Computed values

We ran r²SCAN on α-Sr3(PO4)2 (R-3m) and found that its V/N is 13 Å³ per atom. Experimentally, it has a volume of 12.76 Å³/atom (300 K, diffraction).
When Ca₃Zn₄Ga₇ (Immm) is calculated with r²SCAN, the V/N is 19 Å³ per atom.
We ran HSE on InGa₂AsP₂ (Imm2) and found that its V/N is 23 Å³ per atom.
We ran r²SCAN on Cs2BiReO6 (Fm-3m) and found that its V/N is 16 Å³ per atom.
When Y₂ThIrBr₃ (P2₁/m) is calculated with GGA-PBEsol, the V/N is 30 Å³ per atom.
When La₃Th (R3̄m) is calculated with r²SCAN, the V/N is 35 Å³ per atom.
We ran r2SCAN+rVV10 on B2 MgTl and found that its V/N is 24 Å³ per atom. In the lab, it shows a volume of 23.88 Å³/atom (diffraction).
We ran HSE on perovskite KMgF₃ (Pm3̄m) and found that its V/N is 13 Å³ per atom. When it is measured, the volume is 12.67 Å³/atom (diffraction).
When Na₂CdBi (Fm3̄m) is calculated with r²SCAN, the V/N is 26 Å³ per atom.
When TiO(SeO₄) (Pnma) is calculated with r2SCAN+rVV10, the V/N is 13 Å³ per atom.
We ran r²SCAN on Li₄FeSb₂ (Pma2) and found that its V/N is 19 Å³ per atom.
We ran HSE on LiSr₃TaO₆ (R3̄c) and found that its V/N is 14 Å³ per atom.
We ran GGA-PBE on Ca2As (I4/mmm) and found that its V/N is 28 Å³ per atom.
When MgGeO₃ (Pmma) is calculated with r²SCAN, the V/N is 11 Å³ per atom. In experiments on MgGeO3 (C2/c), the volume is 10.88 Å³/atom (293 K, diffraction).
When CaSb₂ (P2₁/m) is calculated with r2SCAN+rVV10, the V/N is 28 Å³ per atom.
When Fe₃SiH (Pm3̄m) is calculated with r²SCAN, the V/N is 10 Å³ per atom.